compound, symmetry, experiment, method, remark, bulk modulus [GPa]
MgB2GeO6, R-3, -, GGA-PBEsol, -, 162
Y3Zn2, Cmmm, -, PET-OMAD-S (machine-learned potential), -, 48
Sn4Pb, I4/m, -, PET-OMat-S (machine-learned potential), -, 41
Sc2AsSe, Pmmn, -, PET-OMAD-S (machine-learned potential), -, 85
InPO4, F-43m, "InPO4 (Cmcm): bulk modulus 97 GPa (powder, synchrotron XRD in a diamond anvil cell)", SevenNet-0 (machine-learned potential), -, 86
LuScO2, R-3m, -, SevenNet-l3i5 (machine-learned potential), -, 98
ZrMoN2, Amm2, -, PET-OMat-S (machine-learned potential), -, 274
ordered Sn0.5Ge0.25Si0.25, R3m, -, GFN1-xTB (tight binding), -, 65
Cd2Mg3ZnO6, P1, -, HSE, -, 121
Zr3Rh2NiGa3, P-62m, -, GGA-PBEsol, -, 164
Li4NI, R-3m, -, GGA-PBEsol, -, 37
WNbFe, Imma, -, HSE, doubtful, 196
Ga4AsPSb2, I-4, -, GGA-PBEsol, -, 63
ScSb3Se4S2, Pm, -, MACE-MPA-0+D3(BJ) (machine-learned potential), -, 29
Ir4PdPt3, I4/mmm, -, GGA-PBEsol, -, 325
Ti4N3, Cmmm, -, MACE-MPA-0 (machine-learned potential), -, 203
CsNaMg2Sb2, P4mm, -, GGA-PBEsol, -, 19
Rb2GaF5, P4/mmm, -, HSE, -, 24
AuInSn2, P4mm, -, GGA-PBEsol, -, 66
Ta9Sn2Pb, C2/m, -, r²SCAN, -, 186
HfAuCd2, F-43m, -, SevenNet-l3i5 (machine-learned potential), -, 111
HfPbGe2O8, Cmmm, -, PET-OMAD-S (machine-learned potential), -, 199
MgCdAg2Sc2Te6, P1, -, r²SCAN, -, 40
AuCu2Zn, Pmmm, -, GGA-PBEsol, -, 154
Ru5Ni, P-6m2, -, GGA-PBEsol, -, 320
Ba2SH2, P-3m1, -, GGA-PBEsol, -, 37
AlGaSe3, Cc, -, HISS, -, 29
Mn2IrB2, Cmmm, -, PET-OMat-S (machine-learned potential), -, 203
MoNi2Ru, P4/mmm, -, MACE-MPA-0 (machine-learned potential), -, 240
Ir2PdGa3, P4/mmm, -, GGA-PBEsol, -, 208
Sb4Se4BrCl3, P3m1, -, PET-OMat-S+D3(BJ) (machine-learned potential), -, 21
SbInSe3, P21/m, -, PET-OMAD-S (machine-learned potential), -, 31